Simulation summary

Q: What does HSE06 give for a bismuth atom occupying a silicon lattice site (Bi_Si) in hexagonal La₃CuSiS₇ in #173 (1/4 substitution)?
A: The computed widest gap near the Fermi level is 1.207 eV, the computed gap between filled and empty levels is 0.765 eV, the net spin moment of the cell is 1 μB and the largest spin moment on one atom is 0.224 μB.

Task: estimate the rSCAN result for rhombohedral double perovskite Ba₂BiTaO₆.
Answer: computed widest gap near the Fermi level 2.899 eV and computed gap between filled and empty levels 2.899 eV
Experiment gives Ba2BiTaO6 (R-3) a band gap of 3.2 eV (film, 40 nm, optical absorption).